{"formula": "Na2PtC6N6", "sg": "P-31m", "case": "+1.5% biaxial strain in the (0001) plane", "xc": "mTASK", "remark": "doubtful", "average electron effective mass [mₑ]": 4.68}
{"formula": "CaAuGa6", "sg": "P4/mmm", "case": "at 10 GPa", "xc": "vdW-DF", "calculated E_gap [eV]": 0.00}
{"formula": "Mg2PAs3", "sg": "Cmc21", "xc": "DFT (r2SCAN)", "calculated minimum direct energy gap [eV]": 1.120}
{"formula": "Re6CoNi", "sg": "P-6m2", "xc": "SCAN", "average DOS within approximately ±0.2 eV of the Fermi level [states/eV per atom]": 0.786}
{"formula": "SrFeCr2O8", "sg": "P-3m1", "case": "+1% uniaxial strain along [11-20]", "xc": "DFT (r2SCAN)", "avg. transverse strain ε_T [%]": -0.383}
{"formula": "HfZr3Ti3Sn", "sg": "P3m1", "xc": "DFT-PBEsol", "enthalpy of formation [eV per atom]": -0.12}
{"formula": "Pb3CdSe4", "sg": "I4/mmm", "xc": "HSE12s", "calculated minimum direct energy gap [eV]": 0.673, "optical transition energy (median) [eV]": 3.007}
{"formula": "D03 Fe3Al", "case": "-2% biaxial strain in the (111) plane", "xc": "DFT-PBEsol", "local orbital moment on the most magnetic species [μB]": 0.048, "elastic strain energy [meV per atom]": 13.21, "average in-plane stress (σ_xx + σ_yy)/2 (tensile > 0) [GPa]": -9.295}
{"formula": "AsNO", "sg": "Cc", "case": "on the lattice of PNO", "xc": "GLLB-SC", "hole effective mass m_h* harmonically averaged over directions [mₑ]": 1.825}
{"formula": "BaCa2Sn", "sg": "Cmcm", "case": "+1.6% biaxial strain in the (001) plane", "xc": "MACE-MPA-0 (machine-learned potential)", "remark": "doubtful: it relaxed to a cell whose proportions differ from the given one's by over 8%", "volume [Å^3/atom]": 40.6}
{"formula": "Pd3AgCu2Au2", "sg": "R3m", "case": "on the lattice of Ni3AgCu2Au2", "xc": "DFT-PBEsol", "average DOS within approximately ±0.2 eV of the Fermi level [states/eV per atom]": 0.357}
{"formula": "Pb6HgSTe6", "sg": "R3m", "xc": "DFT-PBEsol", "enthalpy of formation [eV per atom]": -0.33}
{"formula": "LiLuNiGe", "sg": "F-43m", "xc": "PET-OMat-S (machine-learned potential)", "aggregate compressional wave velocity V_P [km/s]": 4.350, "v_t (polycrystal) [km/s]": 2.485, "θ_D from elastic constants [K]": 334.1}
{"formula": "ordered Si0.5Ge0.5S2", "sg": "I-4", "xc": "DFT (r2SCAN)", "volume [Å^3/atom]": 23.2}
{"formula": "Sn3Pb5O8", "sg": "I4mm", "xc": "DD-r²SCANH", "calculated minimum direct energy gap [eV]": 1.832, "optical transition energy (median) [eV]": 5.859}
{"formula": "Nb5MoPt4", "sg": "P4/mmm", "xc": "DFT-PBEsol", "volume [Å^3/atom]": 16.4}
{"formula": "CoAgInBi", "sg": "Pmn21", "xc": "DFT-PBEsol", "enthalpy of formation [eV per atom]": 0.18}
{"formula": "AgGa2S3I", "sg": "Cm", "xc": "DFT-PBEsol", "enthalpy of formation [eV per atom]": -0.58}
{"formula": "VWS2Se2", "sg": "P-3m1", "xc": "HSE03", "magnetization M [μB per atom]": 0.17}
{"formula": "RhCuF6", "sg": "C2/m", "case": "C2/m order with 100% unlike pairs", "xc": "hybrid DFT (HSE06)", "calculated E_gap [eV]": 2.10}
{"formula": "Sc6N", "sg": "P-31m", "xc": "DFT (r2SCAN)", "calculated E_gap [eV]": 0.00}
{"formula": "Cu2GaAlSe4", "sg": "Aem2", "case": "+2.4% biaxial strain in the (001) plane", "xc": "LC-ωPBE", "calculated E_gap [eV]": 5.48, "experimental value": "unstrained CuAl0.5Ga0.5Se2 (alloy): band gap = 2.21 eV (single crystal, 10 K, from A exciton series, wavelength-modulated reflectivity)"}
{"formula": "Fe3S4", "sg": "R-3m", "xc": "r²SCAN+rVV10", "average DOS within approximately ±0.2 eV of the Fermi level [states/eV per atom]": 0.317, "spin polarisation near the Fermi level [%]": -48.85, "maximum local spin moment [μB]": 3.317, "experimental value": "Fe3S4 (Fd-3m): ordered moment = 3 μB (for Fe, 10 K, neutron powder diffraction)"}
{"formula": "PtPdSi2", "sg": "Pmc21", "xc": "DFT-PBEsol", "enthalpy of formation [eV per atom]": -0.68}
{"formula": "BeHg3SeTe3", "sg": "Amm2", "case": "at 2 GPa", "xc": "B3PW91", "calculated E_gap [eV]": 0.96}
{"formula": "Mn2Hf2CSi2", "sg": "I4/mmm", "case": "no spin", "xc": "AM05", "calculated E_gap [eV]": 0.00}
{"formula": "B13O2", "sg": "R-3m", "xc": "LAK", "remark": "doubtful: the average over energy may be far from the value at the Fermi level itself, and can even change the other way", "average DOS within approximately ±0.4 eV of the Fermi level [states/eV per atom]": 0.169}
{"formula": "UCoAl4", "sg": "P-62m", "case": "+3% uniaxial strain along [0001]", "xc": "DFT-PBEsol", "volume [Å^3/atom]": 16.2, "experimental value": "unstrained UCoAl4 (P-62m): volume = 16.61 Å³/atom (293 K, diffraction)"}
{"formula": "USbTe", "sg": "I4/mmm", "xc": "DFT (r2SCAN)", "enthalpy of formation [eV per atom]": -0.93}
{"formula": "Pd3In", "sg": "Pm-3m", "case": "+1.6% uniaxial strain along [111], other dimensions held", "xc": "HSE03", "average DOS within approximately ±0.2 eV of the Fermi level [states/eV per atom]": 0.513, "⟨v_F⟩ [10⁵ m/s]": 5.374}
{"formula": "MgScGa6", "sg": "P4/mmm", "xc": "SOGGA11", "volume [Å^3/atom]": 18.7}
{"formula": "FeAsO4", "sg": "C2", "xc": "DFT-PBEsol", "remark": "doubtful", "hole effective mass m_h* harmonically averaged over directions [mₑ]": 3.493}